PBE run on P2Se5 in P21/c finished: cell parameter a = 7.210 angstrom, lattice parameter b = 22.382 angstrom, cell parameter along the c axis = 6.251 angstrom, lattice angle β = 114.67 deg
HSE06 run on macedonite (lead titanate) finished: cell parameter a = 3.808 angstrom, cell parameter along the c axis = 4.687 angstrom; vs expt.: a = 3.902, c = 4.156 Å (tetragonal perovskite, single crystal, 298 K, neutron diffraction)
PBEsol run on PbTl4Te3 in I4/mcm finished: cell parameter a = 8.752 angstrom, cell parameter along the c axis = 13.040 angstrom; vs expt.: a = 8.84, c = 13.06 Å (tetragonal)
PBE+D3 run on cadmium silicon phosphide in I-42d finished: cell parameter a = 5.663 angstrom, cell parameter along the c axis = 10.425 angstrom; vs expt.: a = 5.68, c = 10.44 Å